DFT (r2SCAN) run on Sn5Pt5Zr4Sc (R3m, rhombohedral) finished: computed band gap with spin-orbit coupling = 0.00 eV
DFT (r2SCAN) run on Ti5Co3 (P4/mmm) finished: magnetisation = 0.20 T, spin polarisation at Fermi level = 18 %
r²SCAN+rVV10 run on InKRb2Cl4 (P2/m, monoclinic) finished: energy above hull = 56 meV/atom, cohesive energy = 3.25 eV/atom, density = 2.93 g/cm³
DFT (r2SCAN) run on In2Ag2SiS6 (Cc, monoclinic) finished: mean Bader charge (Ag) = 0.47 e, mean Bader charge (In) = 1.35 e, mean Bader charge (Si) = 2.71 e, mean Bader charge (S) = -1.06 e
hybrid DFT (HSE06) run on Na2Se3 (Pnma, orthorhombic) finished: computed band gap = 1.40 eV
r²SCAN+U run on Ba4Mn3AmO12 (R-3m) finished: sizes of spin moments (with spin-orbit coupling, Mn) = 2.58 μB, sizes of spin moments (with spin-orbit coupling, Am) = 4.24 μB
r²SCAN+SOC run on InZnCl3 (Cc, monoclinic) finished: valence spin splitting = 0.00 meV, conduction spin splitting = 130 meV, conduction spin splitting coefficient α = 0.90 eV Å
hybrid DFT (HSE06) run on TaAm2ScO7 (Imma, orthorhombic) finished: computed least direct gap = 2.59 eV
DFT (r2SCAN) run on Ga5Ni2Zr4 (P2/m, monoclinic) finished: field gradient Vzz (Ni) = 6.04 ×10²¹ V/m², field gradient's asymmetry (Ni) = 0.50, quadrupole coupling size (Ni) = 23.7 MHz, highest NQR line (Ni) = 12.3 MHz
r²SCAN+rVV10 run on C5H10N2O7P2 (P-1, triclinic) finished: volume = 8.9 Å³/atom; vs experiment: volume = 9.14 Å³/atom (298 K, diffraction)
DFT (r2SCAN) run on SnMgP2O7 (P-1, triclinic) finished: hole mass (at 5° from [1−11]) = 1.7 m_e, hole mass (at 18° from b) = 2.6 m_e, hole mass (at 6° from [10−1]) = 3.1 m_e
r²SCAN+rVV10 run on RbGdS2 (R-3m) finished: mean electron mass = 0.63 m_e
DFT (r2SCAN) run on NiPtSi2 (P4mm) finished: interband ε2 (3 eV) = 18, interband ε2 (5 eV) = 12
r²SCAN+U run on CoCaTeO6 (C2, monoclinic) finished: hole mass (at 11° from [101]) = 2.2 m_e, hole mass (along b) = 3.1 m_e, hole mass (at 12° from [10−1]) = 7.6 m_e
DFT (r2SCAN) run on ZnMg2Y3 (P4/mmm, tetragonal) finished: plasma frequency = 3.00 eV, rms Fermi velocity = 3.38 ×10⁵ m/s, resistivity times mean free path = 21.0 ×10⁻¹⁶ Ω m², lowest plasma frequency = 2.88 eV, highest plasma frequency = 3.24 eV, resistivity times mean free path along best axis = 18.8 ×10⁻¹⁶ Ω m²
DFT (r2SCAN) run on Pr3Si2O7Cl3 (P21) finished: hole mass (along b) = 6.6 m_e, hole mass (at 12° from a) = 8.8 m_e, hole mass (at 12° from the normal to the ab plane) = 9.0 m_e
DFT (r2SCAN) run on Au8Y (I4/mmm, tetragonal) finished: field gradient Vzz (Y) = -3.49 ×10²¹ V/m², field gradient's asymmetry (Y) = 0.00
DFT (r2SCAN) run on Ga4Co2Fe (I4/mmm, tetragonal) finished: reflectance (450 nm) = 47 %, reflectance (550 nm) = 47 %, reflectance (633 nm) = 52 %, reflectance (650 nm) = 54 %
DFT (r2SCAN) run on In4AuY5 (P4/mmm, tetragonal) finished: electrons per atom (filled shells, In 5p) = 2.3, band centre from the Fermi level (filled shells, In 5p) = -2.16 eV
r²SCAN shifted to the HSE06 gap run on ReCuO4 (I4_1cd, tetragonal) finished: refractive index at long wavelengths = 2.40, electronic permittivity = 5.78, refractive index at 589 nm = 2.72, birefringence at long wavelengths = 0.049, birefringence at 589 nm = 0.084, onset of direct absorption at 1 per μm = 2.72 eV
DFT (r2SCAN) run on La3PtCu2In3 (P-62m) finished: colour CIELAB (L*) = 79, colour CIELAB (a*) = -1, colour CIELAB (b*) = -1, colour CIELAB (C*) = 1
DFT (r2SCAN) run on Ti3Ag3S8 (R-3m, rhombohedral) finished: permittivity at 633 nm (ε1) = 5.4, permittivity at 633 nm (ε2) = 9.5
DFT (r2SCAN) run on Zn4Pt5Zr (P4/mmm, tetragonal) finished: sizes of spin moments (with spin-orbit coupling, Zr) = 0.30 μB, net spin moment (with spin-orbit coupling) = 0.45 μB per formula unit
r²SCAN+U run on PdFe2Sr3O9 (P-3m1, trigonal) finished: unscreened plasma energy of free electrons = 1.81 eV, least unscreened plasma energy over polarisations = 1.71 eV, lowest plasmon = 5.90 eV, sunlight absorbed by an opaque piece = 64 %, daylight through a 10 nm film = 47 %, width of hyperbolic range = 0.00 eV
DFT (r2SCAN) run on La2Pt4Zn3Sn (P-4m2) finished: resistivity times mean free path along worst axis = 42.5 ×10⁻¹⁶ Ω m²
DFT (r2SCAN) run on CoZr3Si3 (C2/m, monoclinic) finished: bulk modulus = 156 GPa
DFT (r2SCAN) run on Al6CuFe5 (Cmmm, orthorhombic) finished: elastic constant (C44) = 96.6 GPa, elastic constant (C55) = 104 GPa, elastic constant (C66) = 138 GPa
DFT (r2SCAN) run on Al2Au5Ag2 (C2/m, monoclinic) finished: permittivity at 633 nm (ε1) = -18, permittivity at 633 nm (ε2) = 15
r²SCAN+U run on ZnFeF5·2H2O (Imma) finished: volume = 10.0 Å³/atom; vs experiment: ZnFeH4O2F5 (Imm2): volume = 10.05 Å³/atom (diffraction)
DFT (r2SCAN) run on Pd5IrLa6 (Immm, orthorhombic) finished: states at Fermi level with spin-orbit coupling = 0.69 per eV per atom
DFT (r2SCAN) run on ZnMgCa (Pbcm, orthorhombic) finished: nearest neighbours (Mg–Zn) = 2.85 Å, nearest neighbours (Ca–Zn) = 3.17 Å
DFT (r2SCAN) run on AgZr3C (Cmcm, orthorhombic) finished: permittivity at 633 nm (ε1) = -3.5, permittivity at 633 nm (ε2) = 17